Simulation summary

## Ni2GeSi (space group P21/m), +1% biaxial strain in the (001) plane
optB88-vdW results
density of states within about 0.2 eV of the Fermi energy: 0.261 states/eV per atom

## PbSbAsO6 (space group P-31c), (0001) biaxial strain, ε = +1.2%
LDA results
CBM effective mass: 0.37 m_e

## TiSiO4 (space group Cmmm)
LDA results
remark: without LO-TO splitting
maximum zone-center phonon frequency (no LO-TO splitting): 870 cm⁻¹

## Sn2PtPd (space group Pmn2_1)
rSCAN results
computed bandgap energy: 0.00 eV

## GeTi3O8 (space group P3)
PBE results
computed bandgap energy: 3.66 eV

## SnZrBa2O6 (space group P4/mmm), under 3 GPa
PBE results
min. optical phonon freq. at Γ (imag. as negative): 86.83 cm⁻¹
average high-frequency dielectric constant: 4.664

## TiCaSiO5 (space group C2/c), (100) biaxial strain, ε = +3%
LDA results
computed bandgap energy: 2.88 eV

## Sr2TiSnO6 (space group C2/m), on the lattice of Sr2ZrSnO6
PBE results
computed smallest valence-to-conduction band gap at the same k-point: 2.272 eV

## ordered MnSi0.5Ge0.5 (space group P2_1), sheared by +3.38% between the [100] and [010] axes
PBE results
magnetic moment: 0.51 μB per atom
measured: unstrained MnSi0.5Ge0.5 (alloy, B20 cubic chiral, P213): saturation moment per atom 0.5 μB (high-field magnetization)

## InCu3O2 (space group Cmce)
PBEsol results
enthalpy of formation: -0.44 eV per atom

## Ta2O5 (space group Cmmm)
revTPSS results
computed smallest valence-to-conduction band gap at the same k-point: 2.817 eV
measured: Ta2O5 (Amm2): band gap 4.0 eV (powder, diffuse reflectance)

## CrNb3S6 (space group P6322), +0.5% biaxial strain in the (10-10) plane
PBEsol results
atomic volume: 16.9 Å^3/atom